| Formula | Space group | System | Theory | Result | experimental value |
|---|---|---|---|---|---|
| Pt3Cd3In2 | Pmm2 | -1.5% uniaxial strain along [010] | PBE | unit-cell parameter a 4.875 Å; b 6.042 Å; unit-cell parameter c 5.127 Å; crystallographic density Dx 12.67 g/cm3; average nearest-neighbor distance 2.855 Å; shortest Cd–neighbor distance in the first coordination shell 2.872 Å | - |
| MoS2Se2Ta | P-6m2 | (0001) biaxial strain, ε = +1.5% | PBE+D3(BJ) | unit-cell parameter a 3.334 Å; unit-cell parameter c 12.29 Å; crystallographic density Dx 7.001 g/cm3; average nearest-neighbor distance 2.512 Å; shortest Mo–neighbor distance in the first coordination shell 2.446 Å; longest Mo bond length in the first coordination shell 2.446 Å | - |
| Pb4Sb2S5Te2 | R-3m | - | r2SCAN+rVV10 | unit-cell parameter a 4.186 Å; unit-cell parameter c 71.25 Å; crystallographic density Dx 6.856 g/cm3; average nearest-neighbor distance 2.958 Å; shortest Sb–neighbor distance in the first coordination shell 2.939 Å; longest Sb bond length in the first coordination shell 2.972 Å | - |
| Sc2GaN3 | P-3m1 | -1% biaxial strain in the (0001) plane | PBEsol | unit-cell parameter a 3.093 Å; unit-cell parameter c 7.527 Å; crystallographic density Dx 5.370 g/cm3; average nearest-neighbor distance 2.171 Å; shortest N–neighbor distance in the first coordination shell 2.143 Å; longest N bond length in the first coordination shell 2.212 Å | - |
| Pb2HfTiO6 | I4/m | -0.8% biaxial strain in the (001) plane | PBEsol | unit-cell parameter a 5.592 Å; unit-cell parameter c 8.128 Å; crystallographic density Dx 9.626 g/cm3; average nearest-neighbor distance 2.102 Å; shortest Hf–neighbor distance in the first coordination shell 2.057 Å; longest Hf bond length in the first coordination shell 2.078 Å | - |
| IGZO | R3m | [11-20] axis strained uniaxially by -1% | PBEsol | unit-cell parameter a 3.320 Å; unit-cell parameter c 25.87 Å; crystallographic density Dx 6.379 g/cm3; average nearest-neighbor distance 1.983 Å; shortest Zn–neighbor distance in the first coordination shell 1.970 Å; longest Zn bond length in the first coordination shell 1.994 Å | InGaZnO4 (amorphous): density 5.9 g/cm³ (film, X-ray reflectivity) |
| AlLa2O6Sc | C2/m | - | r2SCAN | unit-cell parameter a 9.580 Å; b 5.528 Å; unit-cell parameter c 5.578 Å; crystallographic density Dx 6.128 g/cm3; average nearest-neighbor distance 2.025 Å; β (conventional cell) 125.1 ° | - |
| HfN2VW2 | P4mm | external pressure of 8 GPa | LDA | unit-cell parameter a 3.039 Å; unit-cell parameter c 7.426 Å; crystallographic density Dx 15.14 g/cm3; average nearest-neighbor distance 2.105 Å; shortest N–neighbor distance in the first coordination shell 1.966 Å; longest N bond length in the first coordination shell 2.225 Å | - |
| MnP-type platinum silicide | - | - | PBE | unit-cell parameter a 5.654 Å; b 3.629 Å; unit-cell parameter c 5.993 Å; crystallographic density Dx 12.05 g/cm3; average nearest-neighbor distance 2.438 Å | a = 5.61, b = 3.6, c = 5.95 Å (powder, X-ray diffraction, on the paper's own axes), density 12.4 g/cm³ (MnP type) |
| Hf3Se4Te4Ti | - | two-dimensional (2D) nanosheet | PBE | unit-cell parameter a 7.635 Å; average nearest-neighbor distance 2.701 Å; distance between the outermost atomic planes 3.390 Å | - |
| AsFeSY | P4/nmm | spin-restricted | PBE | unit-cell parameter a 4.090 Å; unit-cell parameter c 8.635 Å; crystallographic density Dx 5.788 g/cm3; average nearest-neighbor distance 2.541 Å | - |
| ilmenite (FeO3Ti) | - | (0001) biaxial strain, ε = +2% | PBE | unit-cell parameter a 5.192 Å; unit-cell parameter c 13.82 Å; crystallographic density Dx 4.685 g/cm3; average nearest-neighbor distance 1.956 Å; shortest Ti–neighbor distance in the first coordination shell 1.925 Å; longest Ti bond length in the first coordination shell 2.110 Å | unstrained FeO3Ti (ilmenite, R-3): a = 5.088, c = 14.093 Å, density 4.7 g/cm³ (specific gravity) |
| C5Nb2Si3 | R3m | [0001] axis strained uniaxially by -2% | PBEsol | unit-cell parameter a 3.186 Å; unit-cell parameter c 39.80 Å; crystallographic density Dx 4.699 g/cm3; average nearest-neighbor distance 1.928 Å; shortest C–neighbor distance in the first coordination shell 1.888 Å; longest C bond length in the first coordination shell 2.128 Å | - |
| BaO8TiV2 | I-4m2 | external pressure of 1.5 GPa | LDA | unit-cell parameter a 7.163 Å; unit-cell parameter c 6.025 Å; crystallographic density Dx 4.458 g/cm3; average nearest-neighbor distance 1.809 Å; shortest Ti–neighbor distance in the first coordination shell 2.109 Å; longest Ti bond length in the first coordination shell 2.188 Å | - |
| InN2Y | P2_1/m | (010) biaxial strain, ε = +1.5% | r2SCAN | unit-cell parameter a 6.808 Å; b 4.775 Å; unit-cell parameter c 7.668 Å; crystallographic density Dx 6.879 g/cm3; average nearest-neighbor distance 2.365 Å; shortest N–neighbor distance in the first coordination shell 2.332 Å | - |
| aluminum sulfide | R-3c | - | PBE | unit-cell parameter a 6.073 Å; unit-cell parameter c 16.45 Å; crystallographic density Dx 2.846 g/cm3; average nearest-neighbor distance 2.391 Å; shortest S–neighbor distance in the first coordination shell 2.391 Å; longest S bond length in the first coordination shell 2.467 Å | density 2.36 g/cm³ (γ) |
| potassium tetrafluoroargentate(II) | I4/mmm | (110) biaxial strain, ε = -0.75% | r2SCAN | unit-cell parameter a 4.265 Å; unit-cell parameter c 13.35 Å; crystallographic density Dx 3.585 g/cm3; average nearest-neighbor distance 2.272 Å; shortest F–neighbor distance in the first coordination shell 2.132 Å; longest F bond length in the first coordination shell 2.223 Å | - |
| Eu2Ge2IrRu | Pmc2_1 | - | PBE+U | unit-cell parameter a 4.514 Å; b 7.165 Å; unit-cell parameter c 7.572 Å | - |
| N2TiZr | R-3m | (0001) biaxial strain, ε = +1% | LDA | unit-cell parameter a 3.119 Å; unit-cell parameter c 14.95 Å; crystallographic density Dx 6.610 g/cm3; average nearest-neighbor distance 2.167 Å; shortest Ti–neighbor distance in the first coordination shell 2.143 Å; longest Ti bond length in the first coordination shell 2.143 Å | - |
| MgLa2TiO6 | P21/c | - | PBE | unit-cell parameter a 5.578 Å; b 5.649 Å; unit-cell parameter c 9.674 Å; crystallographic density Dx 5.939 g/cm3; average nearest-neighbor distance 2.073 Å; β (conventional cell) 125.1 ° | a = 5.564 Å (powder XRD, on the paper's own axes) |
| InPt8SbSc2 | R3m | external pressure of 3 GPa | PBEsol | unit-cell parameter a 5.249 Å; unit-cell parameter c 25.90 Å; crystallographic density Dx 15.21 g/cm3; average nearest-neighbor distance 2.742 Å; mean distance d_avg of the 16 nearest atoms from the In site 3.101 Å | - |
| ilmenite-type MnNiO3 | R-3 | -1.6% biaxial strain in the (11-20) plane | PBEsol | unit-cell parameter a 4.797 Å; unit-cell parameter c 13.13 Å; crystallographic density Dx 6.064 g/cm3; average nearest-neighbor distance 1.864 Å; shortest Mn–neighbor distance in the first coordination shell 1.846 Å; longest Mn bond length in the first coordination shell 1.939 Å | unstrained MnNiO3 (ilmenite, R-3): a = 4.905 Å (298 K) |
| AlGa2N4Y | Pm | - | LDA | unit-cell parameter a 5.213 Å; b 3.277 Å; unit-cell parameter c 5.763 Å; crystallographic density Dx 5.251 g/cm3; average nearest-neighbor distance 1.927 Å; β (conventional cell) 90.20 ° | - |
| GeMo | P2_13 | - | PBE | unit-cell parameter a 5.000 Å; crystallographic density Dx 8.955 g/cm3; average nearest-neighbor distance 2.508 Å; shortest Ge–neighbor distance in the first coordination shell 2.508 Å; longest Ge bond length in the first coordination shell 3.087 Å | - |